BaPtPdAl2 [No. 67], (110) surface, 4.5-Å-thick slab by r2SCAN (remark: doubtful) -> mean density of states in a window of roughly ±0.2 eV centred on EF 0.490 states/eV per atom
ordered Hf0.25Zr0.75Se2 [No. 166], 2D form, 2-layer slab by SevenNet-l3i5+D3(BJ) (machine-learned potential) -> cleaving energy 0.4 J/m2
Si5Ge2Sn3 [Imm2] by HSE12s -> computed largest energy gap near the Fermi level 0.433 eV, computed energy gap between occupied and unoccupied states 0.433 eV
ScBiSe3 [No. 11] by PBEsol -> average volume per atom 27 Å³ per atom
CaHf4Zn5 [No. 123], (110) surface, 7.0-Å-thick slab by HSE06 -> mean density of states in a window of roughly ±0.2 eV centred on EF 0.578 states/eV per atom
Nb2CrRu3 [No. 166] by r2SCAN (remark: doubtful: it includes the strain energy of another functional's geometry) -> E_f -0.1 eV atom⁻¹
Zn2AlNO2 [No. 36], (100) surface, 14.2-Å-thick slab by r2SCAN+D3(BJ)-ATM -> VBM depth below vacuum 5.8 eV
Zr3TiAs4 [P3m1], (11-20) surface, 5.6 Å film by HSE06 -> computed bandgap energy 0.0 eV
chalcopyrite CdGeAs2, W substitutional on Ge (W_Ge), sublattice concentration 1/8 by LDA (remark: doubtful: it includes the strain energy of another functional's geometry) -> substitutional energy 2.4 eV
Ir2RhAl8, (001) surface slab, about 11 Å thick, orientation given in the ordered crystal's axes, with gallium in place of the outermost aluminum by HSEsol (remark: doubtful) -> WF 4.6 eV
CuSiO3 [No. 51], Sn substitutional on Si (Sn_Si), sublattice concentration 1/6 by HSE06 (remark: not the ground state) -> computed largest energy gap near the Fermi level 3.510 eV, computed energy gap between occupied and unoccupied states 3.510 eV, cell spin magnetic moment 6 μ_B, max. atomic spin moment ms 0.778 μ_B [experiment: undoped CuSiO3 (dehydrated dioptase, R-3): band gap = 3.52 eV (powder, 300 K, UV-VIS reflectance)]
Ba3SrNi2O8 [No. 38] by r2SCAN (remark: doubtful: it includes the strain energy of another functional's geometry) -> E_f -2.1 eV atom⁻¹
Fe3Ni7 [No. 12] by PET-OMat-S (machine-learned potential) -> average volume per atom 11 Å³ per atom
Ti3CoRu2Si3 [Amm2] by LDA (remark: doubtful: it includes the strain energy of another functional's geometry) -> formation energy referenced to the P-62m phases of TiCoSi and TiRuSi 7.848 meV atom⁻¹
cubic spinel Zn2GeO4 [No. 227] by HSE06 -> CBM effective mass 0.26 m0
Zr3SnSi [No. 65] by LDA (remark: doubtful: it includes the strain energy of another functional's geometry) -> E_f -0.7 eV atom⁻¹